Mo4W3Al [Pmmm], on the lattice of Ta4W3Al | DFT-PBEsol | mean density of states in a window of roughly ±0.2 eV centred on EF 0.827 states/eV per atom
YNbO4 [I41/amd], +4.5% shear strain between [100] and [001] | DFT-HSE06 | calculated energy gap 5.64 eV [experimental value: unstrained YNbO4 (C2/c): band gap = 4.1 eV (powder, absorption edge and luminescence excitation)]
NdNi4Cd [F-43m, #216] | DFT-HSE06 | total magnetic moment per atom 0.31 μ_B/atom
SrZn2PtGe [I4mm] | r²SCAN+SOC | mean atomic volume 19.8 A^3/atom
Ni2CuIn [P4/mmm, #123] | DFT-PBEsol | E_f -0.09 eV/atom
Li2InGaTe4 [I-4, #82] | DFT-HSE06 | density ρ 4.661 g/cm3 | average nearest-neighbor distance 2.686 angstrom | a-axis lattice constant 6.416 angstrom | c-axis length 12.27 angstrom | avg. distance from Li to its 4 NNs 2.762 angstrom
FeSnSi [I4/mmm, #139] | PET-OMat-S (machine-learned potential) | polycrystalline shear wave velocity 2.989 km/s | Debye temperature ΘD from the average sound velocity 393.6 K
Cu2CdGeS2Te2 [Fmm2, #42] | PET-MAD-S 1.6 (machine-learned potential) | E_f -0.35 eV/atom
TaNbMo2C3 [R3m] | DFT-HSE06 | mean atomic volume 11.6 A^3/atom
MgVI4 [R-3m], +1.2% uniaxial strain along [11-20] | optB88-vdW+U | maximum spin magnetic moment on a single atom 2.735 μ_B
Hf2AlSi2 [Immm, #71], -0.8% equibiaxial strain in (010) | DFT-r2SCAN | a-axis lattice constant 3.815 angstrom | cell length b 5.605 angstrom | c-axis length 7.693 angstrom | density ρ 8.886 g/cm3 | average nearest-neighbor distance 2.552 angstrom | minimum first-shell distance around Hf 2.755 angstrom
Ca4AsP11 [P1, #1] | DFT-PBEsol | mean atomic volume 21.1 A^3/atom
half-Heusler lithium zinc arsenide [F-43m, #216], 4.5 GPa | DFT-HSE06 | calculated Eg (direct) 1.992 eV [experimental value: LiZnAs (F-43m) at ambient pressure: band gap = 1.5 eV (direct)]
GeHfO4 [Cmmm] | MS2 | calculated Eg (direct) 1.903 eV
ZnTa2O6 [Imm2] | DFT-r2SCAN | lowest optical phonon frequency at Γ (imaginary shown as negative) 82.33 cm⁻¹ | average lattice thermal conductivity at 300 K 5.039 W/m·K | isotopically pure lattice thermal conductivity κ_pure at 300 K, averaged over x, y and z 5.050 W/m·K
Rb2MoF4Br2 [I4/mmm] | DFT (LDA) | maximum spin magnetic moment on a single atom 1.516 μ_B
Ta3TiCN3 [P4mm] | PET-OMAD-S (machine-learned potential) | mean atomic volume 10.3 A^3/atom
FeCo2AlC [P4/mmm, #123], +2% equibiaxial strain in (100) | DFT-r2SCAN | c-axis length 3.799 angstrom | density ρ 6.519 g/cm3 | average nearest-neighbor distance 2.039 angstrom | minimum first-shell distance around Co 1.859 angstrom | largest Co–ligand distance in the first coordination shell 1.917 angstrom | out-of-plane strain normal to (100) -1.075 %
NiV [Pm-3m] | vdW-DF2 (remark: doubtful: the cell is unstable against strain in DFT) | single-crystal elastic constant C11 122.2 GPa | single-crystal elastic constant C12 170.8 GPa | single-crystal elastic constant C44 61.93 GPa
Rb2SBr4I2 [C2/m, #12] | BEEF-vdW | E_f -0.93 eV/atom
Ir (iridium) [R-3m, #166] | DFT (LDA) | mean atomic volume 14.0 A^3/atom [experimental value: Ir (Fm-3m): volume = 14.15 Å³/atom (diffraction)]
HfRu2Ge [Fm-3m, #225] | PBEsol+DMFT | calculated energy gap 0.00 eV
TiTaWMo [Pmmm, #47] | vdW-DF2 | mean density of states in a window of roughly ±0.2 eV centred on EF 1.412 states/eV per atom | average band velocity magnitude at EF 4.276 10⁵ m/s | directionally averaged bare plasma frequency 7.362 eV | bulk resistivity × MFP, directional mean 4.908 10⁻¹⁶ Ω m²
Sc3FeO [Pm-3m, #221] | AM05 | calculated energy gap 0.00 eV
AlBNP [P3m1, #156], -0.75% equibiaxial strain in (0001) | vdW-DF3-opt2 | E_strained − E_unstrained 1.823 meV/atom | half-trace of the in-plane stress tensor (compression negative) -3.343 GPa
In3Al4As7 [R3m, #160] | BLYP | conduction-band effective mass 0.05 m₀
YLiO2 [R-3m] | DFT-PBEsol | mean atomic volume 14.8 A^3/atom [experimental value: YLiO2 (P21/c): volume = 12.87 Å³/atom (diffraction)]
CaTi2Ir2 [I4/mmm, #139], 5 GPa | DFT-HSE06 | calculated energy gap 0.00 eV
CoV [Pm-3m, #221] | optB88-vdW+SOC | mean density of states in a window of roughly ±0.2 eV centred on EF 1.086 states/eV per atom | maximum spin magnetic moment on a single atom 1.175 μ_B | maximum absolute local orbital moment 0.039 μ_B
Ba4LiZn3Ge4 [I-42m, #121] | HSEsol | mean density of states in a window of roughly ±0.4 eV centred on EF 0.284 states/eV per atom
Sr2Ca4TeSe4S [C2, #5] | DFT-HSE06 | calculated energy gap 2.81 eV
CmPt2 [Fd-3m] | optB86b-vdW | total magnetic moment per atom 2.32 μ_B/atom